Calculated properties

formula  space group  case  theory  result  experiment
YPtBi  F-43m, cubic  substitutional Ag on the Pt site, 1 out of 8  r2SCAN meta-GGA  lattice parameter along the a axis 6.736 Å; ⟨d⟩ from the doped site to its 8 NNs 2.966 Å; relative change in volume per atom 1.375 %  -
CuInSn2P4  I-4, tetragonal  -  DFT (PBEsol)  lattice parameter along the a axis 5.694 Å; length of lattice vector c 11.38 Å  -
Sr2ZrSnO6  I4/m, tetragonal  substitutional N on the O site (6-fold site), x_N = 8.33%  r2SCAN meta-GGA  lattice parameter along the a axis 5.750 Å; length of lattice vector c 8.341 Å; ⟨d⟩ from the doped site to its 2 NNs 2.113 Å; relative change in volume per atom 1.055 %  -
SrZrB4C4  P4/m, tetragonal  substitutional Y on the Sr site, 1 out of 4  DFT (PBEsol)  lattice parameter along the a axis 5.336 Å; length of lattice vector c 3.457 Å; ⟨d⟩ from the doped site to its 16 NNs 2.648 Å; relative change in volume per atom -1.498 %  -
W  -  (110) film, about 9 Å thick  DFT (PBEsol)  lattice parameter along the a axis 3.152 Å; cell length b 4.458 Å; mean distance to the closest neighbouring atom 2.674 Å; thickness d from the bottommost to the topmost atom 6.561 Å  -
2H-Ge  -  -  DFT (PBEsol)  lattice parameter along the a axis 4.006 Å; length of lattice vector c 6.610 Å  Ge (P63/mmc): a = 3.986, c = 6.577 Å (nanostructure, synchrotron X-ray diffraction)
GeSi4C4Sn  Cm, monoclinic  -  DFT (PBEsol)  lattice parameter along the a axis 5.648 Å; cell length b 3.261 Å; length of lattice vector c 14.26 Å  -
HfSSe  C2/m, monoclinic  -  PBE+D3(BJ)  lattice parameter along the a axis 13.43 Å; cell length b 3.656 Å; length of lattice vector c 6.322 Å; calculated density 6.960 g/cm³; mean distance to the closest neighbouring atom 2.579 Å; β angle of the conventional unit cell 117.1 deg  -
GeSi5N8  Pm, monoclinic  substitutional O on the N site (site 3 of 8), 1 out of 16  DFT (PBEsol)  lattice parameter along the a axis 7.738 Å; cell length b 2.925 Å; ⟨d⟩ from the doped site to its 3 NNs 1.858 Å; relative change in volume per atom 1.161 %  -
SnPtSSe3  Pm, monoclinic  -  PBE+D3(BJ)  lattice parameter along the a axis 5.346 Å; cell length b 3.764 Å; length of lattice vector c 6.495 Å; calculated density 7.407 g/cm³; mean distance to the closest neighbouring atom 2.508 Å; β angle of the conventional unit cell 91.35 deg  -
W2Se3Te  P3m1, trigonal  -  PBE+D3(BJ)  lattice parameter along the a axis 3.333 Å; length of lattice vector c 13.03 Å  -
CuMnSb  I-4m2, tetragonal  substitutional Ge on the Sb site, 1 out of 8  DFT (PBEsol)  lattice parameter along the a axis 4.230 Å; length of lattice vector c 5.845 Å; ⟨d⟩ from the doped site to its 4 NNs 2.497 Å; relative change in volume per atom -1.975 %  -
CaBaHf2O6  Amm2, orthorhombic  -  r2SCAN meta-GGA  lattice parameter along the a axis 4.109 Å; cell length b 8.139 Å; length of lattice vector c 8.313 Å; calculated density 7.531 g/cm³; mean distance to the closest neighbouring atom 2.152 Å; mean separation ⟨d⟩ between hafnium and its 6 closest neighbors 2.075 Å  -
TaWTe4  P-6m2  As substituting for Te (next to 3 W), 1 in 16  rev-vdW-DF2  lattice parameter along the a axis 3.599 Å; length of lattice vector c 13.75 Å; ⟨d⟩ from the doped site to its 3 NNs 2.562 Å; relative change in volume per atom -1.884 %  -
ZnO  P63mc  Cu substituting for Zn (site 1 of 2), 6.25% Cu  r2SCAN meta-GGA  lattice parameter along the a axis 3.227 Å; length of lattice vector c 10.52 Å; ⟨d⟩ from the doped site to its 4 NNs 1.982 Å; relative change in volume per atom -0.158 %  -
Mg3Cd3SeTe5  P3m1, trigonal  -  r2SCAN meta-GGA  lattice parameter along the a axis 4.556 Å; length of lattice vector c 22.26 Å  -